Computed values

Calculations on C2Cl4N3As (Cmcm) with r2SCAN+D3(BJ) yield a density of 2.347 g/cm³, a mean distance to the nearest neighbour of 1.604 Å, a lattice constant a of 7.141 Å, a lattice constant b of 12.95 Å, a lattice constant c of 8.653 Å and a mean distance from the As site to its 2 nearest neighbours of 1.778 Å.
With HSE06+D3, we obtain for Al4GaInSe6 (Cm, no. 8) a lattice constant a of 17.50 Å, a lattice constant b of 3.770 Å, a lattice constant c of 9.973 Å, a density of 4.020 g/cm³, a mean distance to the nearest neighbour of 2.449 Å and a β of the conventional cell of 105.8 °.
Calculations on BaSe (Pm-3m, no. 221) with r²SCAN yield a volume of 31.5 Å³/atom. Experimentally, BaSe (Fm-3m) has a volume of 35.94 Å³/atom (diffraction).
Calculations on As2Ba2CaCd2MgN2 (Cm, no. 8) with PET-MAD-S 1.6 (machine-learned potential) yield a shear modulus (Hill average) of 32.61 GPa, a Young's modulus (Hill average) of 82.38 GPa, a Poisson's ratio (Hill average) of 0.263, a longitudinal speed of sound in a polycrystal of 4.258 km/s, a transverse speed of sound in a polycrystal of 2.414 km/s and an elastic Debye temperature of 285.2 K.
Calculations on C16H10ZnN4O2 (P-1, no. 2) (at 1 GPa) with r2SCAN+D3(BJ) yield a hole mass (harmonic mean over directions) of 1.976 m_e.
Calculations on Hf4S9TeZr (P3m1, no. 156) (under biaxial strain of +1% in the (0001) plane, other dimensions fixed) with SCAN+rVV10 yield a computed band gap of 0.00 eV.
With LDA, we obtain for D03 Mn3Si (remark: doubtful) a density of states within about 0.2 eV of the Fermi level of 0.916 states/eV per atom, a mean Fermi velocity of 1.740 10⁵ m/s, a spin polarisation near the Fermi level of 83.97 % and a largest spin moment on one atom of 2.523 μB. When it is measured, the ordered moment is 0.19 μB (DO3, for Mn, A,C site).
Calculations on Ge3Ir2 (C2/c, no. 15) (at the lattice parameters of Co2Ge3) with r²SCAN yield a mean distance to the nearest neighbour of 2.287 Å and a mean distance from the Ir site to its 6 nearest neighbours of 2.374 Å.
Calculations on CdHgSeTe (P3m1, no. 156) with PET-MAD-S 1.6 (machine-learned potential) yield a formation energy of -0.43 eV/atom.
With rVV10, we obtain for Te5V (Cmcm, no. 63) a net magnetic moment of 0.17 μB/atom.
Calculations on B20 AlPt (ε = -2.4% along [001], all other strain components zero) with PET-MAD-S 1.6 (machine-learned potential) yield an energy relative to the unstrained cell of 7.497 meV/atom and a uniaxial stress, positive in tension of -7.088 GPa.
With HSE, we obtain for Mn4Co3Pt (P4/mmm) (remark: doubtful: it includes the strain energy of another functional's geometry) a formation energy of -0.13 eV/atom.
Calculations on hexagonal BiK3 (P63/mmc, no. 194) (at 1 GPa) with GGA-PBEsol yield a lattice constant a of 5.980 Å, a lattice constant c of 10.59 Å, a density of 3.304 g/cm³, a mean distance to the nearest neighbour of 3.487 Å, a shortest distance from Bi to its first shell of neighbours of 3.453 Å and a longest distance from Bi to its first shell of neighbours of 3.881 Å. When BiK3 (Na3As type, P63/mmc) at ambient pressure is measured, a = 6.18, c = 10.93 Å. When BiK3 (hexagonal, P63/mmc) at ambient pressure is measured, the density is 2.98 g/cm³ (calculated density).
Calculations on TiLiAu (I4mm) with RPA@PBEsol (remark: not the ground state; doubtful: it includes the strain energy of another functional's geometry) yield a formation energy of -0.19 eV/atom.
Calculations on hcp Ta (P63/mmc, no. 194) with r²SCAN yield a volume of 18.5 Å³/atom. When Ta (P-421m) is measured, the volume is 18.34 Å³/atom (diffraction).
Calculations on a sheet of ZnBr2 with GGA-PBEsol yield an electron affinity of 3.47 eV.
With MACE-MPA-0 (machine-learned potential), we obtain for Al2O6PtSn (R3, no. 146) an elastic constant C44 of 12.24 GPa, a Poisson's ratio (Hill average) of 0.417, a longitudinal speed of sound in a polycrystal of 5.245 km/s, a transverse speed of sound in a polycrystal of 1.974 km/s and an elastic Debye temperature of 303.1 K.
With rSCAN, we obtain for NaZnSb (P4/nmm) a density of states within about 0.2 eV of the Fermi level of 0.085 states/eV per atom.
With AM05, we obtain for AgI6Na (P-1, no. 2) ((001) biaxial strain, ε = +0.75%) (remark: doubtful: it relaxed to a cell whose proportions differ from the given one's by over 8%) a hole mass (harmonic mean over directions) of 0.228 m_e, an energy relative to the unstrained cell of 0.197 meV/atom and a mean in-plane stress, positive in tension of 0.100 GPa.
With SevenNet-0 (machine-learned potential), we obtain for Co6MoTi (I4/mmm, no. 139) a volume of 11.7 Å³/atom.
Calculations on O6Pb2ScTa (I4/m, no. 87) with MACE-MPA-0+D3(BJ) (machine-learned potential) yield a formation energy of -2.58 eV/atom.
Calculations on NO2SiY (Imma, no. 74) with TM yield a hole mass (harmonic mean over directions) of 0.610 m_e.
With r²SCAN, we obtain for CdSSeSn (P2/m, no. 10) a shortest distance from Cd to its first shell of neighbours of 2.790 Å and a longest distance from Cd to its first shell of neighbours of 2.849 Å.
Calculations on CaF6MgRb2 (Fm-3m, no. 225) with GGA-PBEsol yield a computed band gap of 6.91 eV.
Calculations on La4MgZn2 (R-3m, no. 166) (at the lattice parameters of La4Zn2Al) with r²SCAN yield a mean distance to the nearest neighbour of 3.140 Å and a mean distance from the Mg site to its 14 nearest neighbours of 3.443 Å.
Calculations on Heusler LuNi2Sn (Fm-3m, no. 225) (at the lattice parameters of UNi2Sn) with r²SCAN yield a net magnetic moment of 0.00 μB/atom.
With r²SCAN, we obtain for Co2GeNiSi2 (P4/mmm, no. 123) a density of states within about 0.2 eV of the Fermi level of 0.414 states/eV per atom, a spin polarisation near the Fermi level of -37.08 % and a largest spin moment on one atom of 0.727 μB.
Calculations on Sr2TeI2 (R-3m) with rev-vdW-DF2 yield a volume of 41.7 Å³/atom.
Calculations on HfZrSbP (P-6m2) with r²SCAN yield a volume of 20.9 Å³/atom.
Calculations on GaPd2Zr (P63/mmc, no. 194) with r2SCAN-L yield a computed band gap of 0.00 eV.
Calculations on NaGeBiTe3 (P3m1) with r²SCAN yield a computed band gap of 1.21 eV.
Calculations on Au4Zr (I4/m, no. 87) ((001) biaxial strain, ε = +1%) with r²SCAN yield a density of states within about 0.2 eV of the Fermi level of 0.349 states/eV per atom, an energy relative to the unstrained cell of 1.107 meV/atom and a mean in-plane stress, positive in tension of 0.934 GPa.